Calculated properties

1. Si₃I₃Br₄ (P1̄, triclinic): r2SCAN+D4 mean atomic volume 37 Å^3/atom
2. Li2YBiI6 (P21/m): HSE06 hybrid DFT calculated smallest direct band-gap energy E_g,dir 1.63 eV
3. calcium ferrite-type CaAl2O4 (Pnma): r2SCAN meta-GGA mean atomic volume 9 Å^3/atom; vs experiment: CaAl2O4 (P21/c): volume = 12.76 Å³/atom (diffraction)
4. EuMg(CO₃)₂ (Pmc2₁, orthorhombic): r2SCAN meta-GGA (remark: the magnetic order is undecided) magnetization M 0.7 μB per atom
5. Na3PS4 (I-43m): HSE06 hybrid DFT calculated smallest direct band-gap energy E_g,dir 3.33 eV; vs experiment: Na3PS4 (P-421c): band gap = 4.05 eV (powder, UV-vis diffuse reflectance)
6. Cs₃V₂O₅F₄ (P1̄, triclinic): r2SCAN meta-GGA theoretical density 3.74 g/cm^3, signed distance to the hull of all other phases (positive above) 46 meV/atom, energy of cohesion 4.77 eV per atom
7. Hg₂SiTe₄ (I4̄, tetragonal): r2SCAN+rVV10 theoretical density 6.95 g/cm^3, signed distance to the hull of all other phases (positive above) -20 meV/atom, energy of cohesion 2.48 eV per atom
8. BaNiC2 (P4/mmm): r2SCAN+rVV10 magnetization M 0.0 μB per atom